Calculated properties

SrPbTi₂O₆ (Pmm2), under +1.5% shear between [001] and [100] by r²SCAN → calculated bandgap energy 2.50 eV; vs measured: Pb0.5Sr0.5TiO3 (alloy): optical gap 3.55 eV (film)
B2 NiGa (Pm3̄m) by LDA → average volume per atom 11.5 Å3/atom; vs measured: volume 12.09 Å³/atom (diffraction)